formula & space group & system & theory & remark & result & expt. \\
\hline
MoTiCN & P3m1, #156 & In-for-Mo substitution (InMo), on 1 of 9 sublattice sites & r2SCAN & - & density of states within about 0.4 eV of the Fermi level 0.483 states/eV per atom & - \\
ordered TiSi$_{0.5}$Ge$_{0.5}$ & P-6m2, #187 & (010) facet, film thickness 7.0 Å & PBE & - & work function 3.1 eV & - \\
MnB2 & P6/mmm & neutral B vacancy, 24-atom cell, B-rich & PBEsol & - & defect formation energy 0.6 eV & - \\
antimony trisulfide & - & freestanding sheet & PET-MAD-S 1.6 (machine-learned potential) & - & energy of formation -0.3 eV/atom & - \\
LuAlO3 & R3c & - & r2SCAN & - & volume 10 Å³/atom & - \\
CuPt-ordered GaP$_{0.5}$As$_{0.5}$ & - & (11-20) facet, film thickness 7.8 Å & LDA & doubtful: it includes the strain energy of another functional's geometry & surface energy 0.9 J/m2 & - \\
FeLa$_3$O$_6$ & R3, #146 & Bi-for-La substitution (BiLa) (site 1 of 3), on 1 of 12 sublattice sites & PBEsol & - & lattice constant a 5.916 Å; lattice constant c 14.54 Å; mean distance from the doped site to its 6 nearest neighbours 2.353 Å; change in volume per atom -0.414 % & - \\
rhombohedral lithium niobate & R3c, #161 & (11-20) facet, film thickness 5.1 Å & r2SCAN & - & ionization energy 6.6 eV & - \\
Al$_2$GaCa$_3$Sb & Imm2, #44 & (100) facet, film thickness 8.6 Å & LDA & - & work function 3.7 eV & - \\
MnNi & R-3m, #166 & (10-10) facet, film thickness 3.5 Å & PBEsol & doubtful & mean distance to the nearest neighbour 2.294 Å; distance between the film's outermost nuclei 2.646 Å; shortest distance between two atoms 2.186 Å & - \\
In$_6$Te$_3$Se$_2$S & - & freestanding sheet & PBE & doubtful & ionization energy 5.6 eV & - \\
FeB-type HfSi & Pnma & - & PBEsol & - & density of states within about 0.2 eV of the Fermi level 0.222 states/eV per atom & - \\
SnSSe & C2/m & sheet, 1 layer & HSE06@PBE & - & calculated smallest direct gap 1.771 eV & - \\
YCrO4 & I41/a & Ca substituting for Y, 1 in 4 & PBE & - & substitution energy 1.6 eV & - \\
aluminum nitride & Fm-3m, #225 & (110) facet, film thickness 10.1 Å & PET-MAD-S 1.6 (machine-learned potential) & - & surface energy 3.4 J/m2 & - \\
ordered In$_{0.4}$Ga$_{0.2}$Al$_{0.4}$As & Cm, #8 & Si-for-As substitution (SiAs) (next to 1 Al and 3 In), on 1 of 15 sublattice sites & revPBE & doubtful & net spin moment of the cell 0.006 μB; largest spin moment on one atom 0.001 μB & - \\
TaFeSe$_4$ & Cm, #8 & - & PBE+D3(BJ) & - & energy of formation -0.6 eV/atom & - \\
B1 rubidium chloride & - & (001) facet, film thickness 10.0 Å & MACE-MPA-0 (machine-learned potential) & - & surface energy 0.1 J/m2 & - \\
Al$_3$S$_4$ & Fd-3m, #227 & neutral vacant Al site (VAl) (6-fold site), simulation box of 56 atoms & PBEsol & - & density of states within about 0.4 eV of the Fermi level 0.164 states/eV per atom & - \\
BaHfCCl & R3m & neutral Cl-on-C antisite, 28-atom cell & PBE & - & density of states within about 0.4 eV of the Fermi level 0.379 states/eV per atom & - \\
palladium & - & (001) facet, film thickness 13.7 Å & rVV10 & - & density of states within about 0.2 eV of the Fermi level 2.148 states/eV per atom & - \\
NiPdCoFe & Pmmm, #47 & - & PET-OMat-S (machine-learned potential) & - & energy of formation 0.0 eV/atom & - \\
WC-type niobium nitride & - & (11-20) facet, film thickness 7.4 Å & r2SCAN & - & density of states within about 0.2 eV of the Fermi level 0.521 states/eV per atom & - \\
ordered Hf$_{0.5}$Ti$_{0.5}$O$_2$ & I-4m2, #119 & (100) facet, film thickness 3.9 Å & PBE & - & calculated smallest direct gap 3.927 eV & - \\
beta-Nb2N & P-31m & - & PBEsol & - & density of states within about 0.4 eV of the Fermi level 0.415 states/eV per atom & - \\
LiSr & Pm-3m, #221 & - & PBE & - & density of states within about 0.4 eV of the Fermi level 0.856 states/eV per atom; Drude plasma energy (mean over directions) 4.944 eV; resistivity times mean free path, ρλ (mean over directions) 12.38 10⁻¹⁶ Ω m² & - \\
CuNa$_3$O$_2$ & R-3c, #167 & Co-for-Cu substitution (CoCu), on 1 of 4 sublattice sites & PBE & - & lattice constant a 6.833 Å; lattice constant c 13.64 Å; mean distance from the doped site to its 2 nearest neighbours 1.756 Å; change in volume per atom 0.889 % & - \\
L12 PtFe$_3$ & Pm-3m, #221 & - & MEAM (force field) & - & volume 13 Å³/atom & volume 14.49 Å³/atom (diffraction) \\
GeSi$_3$C$_3$Sn & R3m, #160 & - & PBEsol & - & lattice constant a 3.340 Å; lattice constant c 34.32 Å; density 4.683 g/cm³; mean distance to the nearest neighbour 1.955 Å; shortest distance between two atoms 1.862 Å & - \\
ordered Mg$_{0.2}$Hg$_{0.8}$S & I-4m2, #119 & (100) facet, film thickness 6.2 Å & PBEsol & - & ionization energy 5.4 eV & - \\
CaLi$_2$ & Fd-3m, #227 & neutral vacant Li site (VLi), simulation box of 24 atoms & LDA & - & density of states within about 0.4 eV of the Fermi level 0.784 states/eV per atom & - \\
ordered Al$_{0.75}$Ga$_{0.25}$P$_{0.5}$As$_{0.5}$ & Pm, #6 & - & vdW-DF & - & energy of mixing from Al2PAs and Ga2PAs in the Pmc21 structure 1.340 meV/atom & - \\